Computed values

trigonal Hf6CO2 (P-31m, #162) | LAK | theoretical band gap 0.00 eV
L10 AuCu (P4/mmm), +1% uniaxial strain along [110] | TPSS | theoretical band gap 0.00 eV
In3AlSbP3 (Pmm2) | r2SCAN+SOC | theoretical band gap 0.83 eV
Ag3SO4F (P-43m) | TPSS | theoretical band gap 0.78 eV
tetragonal Hf5Co (P4/mmm, #123) | DFT-r2SCAN | theoretical band gap 0.00 eV
wurtzite silicon carbide, shear strain of +4.5% between the [1-100] and [0001] directions | DFT (LDA) | theoretical band gap 2.01 eV; vs experiment: unstrained SiC (2H, P63mc): band gap 3.33 eV (indirect)
cubic carbon (Fd-3m, #227), uniaxial strain ε = +1.2% along [111] | DD-r2SCANH | theoretical band gap 5.55 eV; vs experiment: unstrained C (diamond, Fd-3m): band gap 5.47 eV (300 K)
trigonal Y3AsTe2 (P-3m1, #164), under biaxial strain of +0.75% in the (0001) plane | TM | theoretical band gap 0.00 eV
tetragonal PdFeOTe (P4/nmm, #129), -1.5% [110] uniaxial strain, lateral dimensions fixed | DFT-HSE06 (remark: doubtful: it relaxed to a cell whose proportions differ from the given one's by over 8%) | theoretical band gap 0.00 eV
AgCOBr (Pmn21) | HSE06+D3 | theoretical band gap 3.98 eV
tetragonal Ta3C2 (P4/mbm, #127) | DFT-HSE06 | theoretical band gap 0.00 eV
orthorhombic HZO (Cmmm, #65), P = 3 GPa | DFT (LDA) | theoretical band gap 3.72 eV
rhombohedral Sn7STe6 (R-3m, #166), at the lattice parameters of Pb7STe6 | r2SCAN+rVV10+SOC (remark: doubtful: the gap is so narrow that the bands may be crossed or inverted) | theoretical band gap 0.06 eV
hexagonal LaCu2Ga3 (P6/mmm, #191), under biaxial strain of -1.6% in the (10-10) plane | DFT-r2SCAN | theoretical band gap 0.00 eV
KMg4SbBi2 (P4/mmm), +2.4% uniaxial strain along [001], other dimensions held | DFT-PBEsol | theoretical band gap 0.68 eV
rhombohedral Ba2AgCu (R3m, #160), -3% biaxial strain in (11-20), no Poisson relaxation | DFT-HSE06 | theoretical band gap 0.00 eV
stannite-type Cu2ZnGeTe4 | DFT-HSE06 | theoretical band gap 0.49 eV
tetragonal Au3CuCl4 (I-42m, #121) | mBEEF | theoretical band gap 0.00 eV
YRuGeSi2 (Fmm2) | rev-vdW-DF2 | theoretical band gap 0.00 eV
orthorhombic ScCuSnS3 (Ama2, #40) | DFT-PBEsol | theoretical band gap 0.75 eV
monoclinic copper indium telluride (Cm, #8) | PBEsol+D3 | theoretical band gap 0.00 eV; vs experiment: CuInTe2 (I-42d): band gap 0.96 eV
WNi2Ag (P4/mmm) | r2SCAN-L | theoretical band gap 0.00 eV
tetragonal bismuth oxyselenide (I4/mmm, #139) | DFT-HSE06 | theoretical band gap 1.08 eV
orthorhombic Al4NP2Bi (Pmm2, #25), at the lattice parameters of Ga4NP2Bi | DFT-HSE06 | theoretical band gap 0.00 eV